DFT results

formula & space group & system & functional & remark & ω_max(Γ) [cm^-1] & experiment \\
\hline
NiIr₃ & P4/mmm, tetragonal & - & r2SCAN meta-GGA & without LO-TO splitting & 252 & - \\
ordered RuGe₀.₅Si₀.₅ & Fm3̄m, cubic & - & DFT (PBEsol) & without LO-TO splitting & 277 & - \\
WMoCV & P3m1, trigonal & - & MACE-MPA-0 (machine-learned potential) & without LO-TO splitting & 479 & - \\
PtCu₃ & Pm3̄m, cubic & +2.4% uniaxial strain along [001] & MEAM (force field) & without LO-TO splitting & 201 & - \\
AlB2-type NbB₂ & - & +1% biaxial strain in the (11-20) plane & CHGNet 0.3.0 (machine-learned potential) & without LO-TO splitting & 562 & - \\
B₂NP & P3m1, trigonal & -1.5% biaxial strain in the (0001) plane & DFT (PBEsol) & without LO-TO splitting & 961 & - \\
zircon-type YAsO4 & I41/amd & - & DFT (PBEsol) & without LO-TO splitting & 862 & highest zone-centre phonon = 888 cm⁻¹ (powder, Raman) \\
AgAlO2 & P63/mmc & at 8 GPa & DFT (PBEsol) & without LO-TO splitting & 819 & AgAlO2 (3-layer polytype, R-3m) at ambient pressure: highest zone-centre phonon = 711 cm⁻¹ (powder, Raman) \\
MoTaC₂ & P3̄m1, trigonal & - & PET-OMat-S (machine-learned potential) & without LO-TO splitting & 641 & - \\
InAlP2 & P3m1 & - & DFT (PBEsol) & without LO-TO splitting & 411 & - \\
tetragonal Pt₂Si & - & +3% biaxial strain in the (001) plane & DFT (PBEsol) & without LO-TO splitting & 336 & - \\
Ti₂VC₂N & I4mm, tetragonal & - & DFT (PBEsol) & without LO-TO splitting & 680 & - \\
TiWCuAl & F4̄3m, cubic & - & PET-MAD-S 1.6 (machine-learned potential) & without LO-TO splitting & 283 & - \\
VWN₂ & Imm2, orthorhombic & - & PET-OMat-S (machine-learned potential) & without LO-TO splitting & 655 & - \\
NiAs-type MgS & - & - & PET-OMat-S (machine-learned potential) & without LO-TO splitting & 400 & MgS (Fm-3m): highest zone-centre phonon = 240 cm⁻¹ (infrared spectroscopy) \\
wurtzite ZnS & - & +1% uniaxial strain along [0001], other dimensions held & PET-OMat-S (machine-learned potential) & without LO-TO splitting & 314 & unstrained ZnS (F-43m): highest zone-centre phonon = 277 cm⁻¹ (Raman scattering at room temperature) \\
B3 ZnO & - & at 8 GPa & DFT (PBEsol) & without LO-TO splitting & 425 & ZnO (P63mc) at ambient pressure: highest zone-centre phonon = 551.7 cm⁻¹ (single crystal, 10 K, inelastic neutron scattering) \\
KLaS₂ & R3̄m, rhombohedral & +4.5% biaxial strain in the (0001) plane, other dimensions held & DFT-LDA & without LO-TO splitting & 222 & - \\
La₂Bi & I4/mmm, tetragonal & - & DFT (PBEsol) & without LO-TO splitting & 118 & - \\
ordered AlP₀.₇₅As₀.₂₅ & P4̄m2, tetragonal & - & DFT (PBEsol) & without LO-TO splitting & 456 & - \\
Zr2NbCN2 & P3m1 & - & DFT (PBEsol) & without LO-TO splitting & 614 & - \\
AuSn3 & Pm-3m & - & DFT (PBEsol) & without LO-TO splitting & 121 & - \\
Ti2Cd & I4/mmm & +1.6% biaxial strain in the (001) plane & MACE-MPA-0 (machine-learned potential) & without LO-TO splitting & 262 & - \\
rocksalt LiI & - & +1% uniaxial strain along [001] & MACE-MPA-0 (machine-learned potential) & without LO-TO splitting & 98 & LiI (Fm-3m): highest zone-centre phonon = 144 cm⁻¹ (film, far-infrared transmission) \\
B2 ZrRu & Pm-3m & -1.5% biaxial strain in the (001) plane & r2SCAN meta-GGA & without LO-TO splitting & 196 & - \\
rock-salt HfC & Fm-3m & at 8 GPa & DFT (PBE) & without LO-TO splitting & 455 & - \\
Nb₂SiAs & P6₃/mmc, hexagonal & - & PET-OMAD-S (machine-learned potential) & without LO-TO splitting & 420 & - \\
rocksalt RbH & Fm3̄m, cubic & - & DFT (PBE) & without LO-TO splitting & 396 & - \\
half-Heusler MgCuSb & F-43m & - & DFT (PBEsol) & without LO-TO splitting & 217 & - \\
ordered Mg₀.₅Zn₀.₅O & R3m, rhombohedral & - & DFT (PBEsol) & without LO-TO splitting & 542 & - \\
B2 LuAu & - & +1.5% biaxial strain in the (001) plane & PBE+D3(BJ) & without LO-TO splitting & 90 & - \\
BaIr₂P₂ & I4/mmm, tetragonal & - & DFT (PBEsol) & without LO-TO splitting & 429 & - \\